First-principles data

indium monoiodide (Cmcm) was studied in optB86b-vdW, where its atomic volume equals 36.5 A^3/atom. Measurements on InI (Cmcm) find a volume of 37.35 Å³/atom (diffraction).